Computed values

Co4RuSi5 in P4/m by SevenNet-l3i5 (machine-learned potential) (remark: doubtful: it relaxed to a cell whose proportions differ from the given one's by over 8%) → K_0 172 GPa
Pb2Hf2ZrO8 in C2/m by MGGAC → computed band gap 3.7 eV
C3H9ClSi in P21/m, at 1 GPa by rVV10 → atomic volume 10 Å³/atom; vs experimental value: C3H9ClSi (P21/m) at ambient pressure: volume = 11.72 Å³/atom (157 K, diffraction)
Mn2Co3Si in Cmmm, +3% biaxial strain in the (001) plane by PBEsol → total magnetic moment per atom 1.5 Bohr magnetons per atom